Computed values

According to r2SCAN, AuGa4 (space group Ccce, no. 68) has a D_calc of 8.58 g/cm³, a decomposition energy ΔEd (compound minus competing phases) of 78 meV atom⁻¹, an atomization energy per atom of 3.01 eV atom⁻¹ and a DOS at the Fermi level of 0.32 per eV per atom.

According to r2SCAN, Ca3Ni2Se2 (space group R-3m, no. 166) has a magnetic moment of 0.00 μ_B/atom.

At the r²SCAN+U level, CaNiO2 (space group Fd-3m, no. 227) shows a formation energy per atom of -2.20 eV atom⁻¹.

At the r²SCAN, for the best-conducting or the mean polarisation level, AuSb4 (space group R-3m, no. 166) shows a lowest plasmon energy for the most conductive or the average polarisation of 15.82 eV.

According to r2SCAN, K2SrCl4 (space group I-42d, no. 122) has an optical permittivity ε_opt of 2.67.

At the r2SCAN level, NaLiZnBr4 (space group Pc) shows an optical permittivity ε_opt of 2.77.

At the PBEsol level, SrCuGe3 (space group I4mm, no. 107) shows a magnetic moment of 0.00 μ_B/atom.

At the r²SCAN+rVV10 level, Zn2Br7Cl (space group C2/c, no. 15) shows a formation energy per atom of -0.64 eV atom⁻¹.

According to PBEsol, from the Fermi surface, BaMgGe2 (space group Pnma, no. 62) has an average Drude plasma frequency of 2.29 eV.

According to r²SCAN+rVV10, MgCuSn3P5 (space group C2) has an electron DOS mass of 0.09 m_0, an effective electron mass mn* in the direction of lowest mass of 0.10 m_0, a maximum directional electron effective mass of 0.11 m_0, an energy separation to the next conduction band at the CBM of 0.46 eV, a m*_DOS,h of 0.82 m_0 and a lowest hole effective mass in any crystal direction of 0.19 m_0.

According to r2SCAN, TiRh7 (space group Fm-3m, no. 225) has a D_calc of 11.54 g/cm³, a decomposition energy ΔEd (compound minus competing phases) of -18 meV atom⁻¹, an atomization energy per atom of 5.70 eV atom⁻¹ and a DOS at the Fermi level of 0.79 per eV per atom.

At the r2SCAN level, InS (space group Pnnm, no. 58) shows a V/N of 25.0 Å3/atom. In experiments on it, the volume is 23.29 Å³/atom (diffraction).

According to r2SCAN, Ti2WGe2 (space group P4/mbm, no. 127) has a V/N of 15.5 Å3/atom.

At the r2SCAN level, LaTcRu (space group Imma) shows a V/N of 19.4 Å3/atom.

At the phonons at Γ and the response to a field (r²SCAN) level, wurtzite BeO (temperature: 300, bands: hse06, carriers: holes, doping: 19) shows a DC dielectric constant specified in the AMSET settings of 6.9 and a polar phonon effective energy ħω_eff of 137 meV.

At the HSE06 level, TlAuSe (space group Cmcm) shows a V/N of 30.7 Å3/atom.